Calculations on triclinic Cr3As2O8 (space group P-1, No. 2) with HSE06 (remark: not the ground state) yield a heat of formation of -1.65 eV/atom.

With HSEsol, we obtain for trigonal WTeO6 (space group P3, No. 143) a photon energy at which the absorption coefficient reaches 10 μm⁻¹ of 3.986 eV, a R at 589 nm of 16.52 %, an index of refraction at 589 nm of 2.370, an extinction coefficient at 589 nm of 0.000, an index of refraction at 193 nm of 1.606 and an extinction coefficient at 193 nm of 1.264.

With r2SCAN, we obtain for monoclinic MnBi2S4 (space group C2/m, No. 12) (ferromagnetically ordered) an average electron effective mass of 0.35 m_e.

Measurements on unstrained Cu2SiS3 (Cc) find a band gap of 2.56 eV (powder). Calculations on monoclinic Cu2SiS3 (space group Cc, No. 9) ((001) in-plane biaxial strain of +3%, no out-of-plane cell relaxation) with HSE12 yield a computed VBM–CBM gap of 2.77 eV.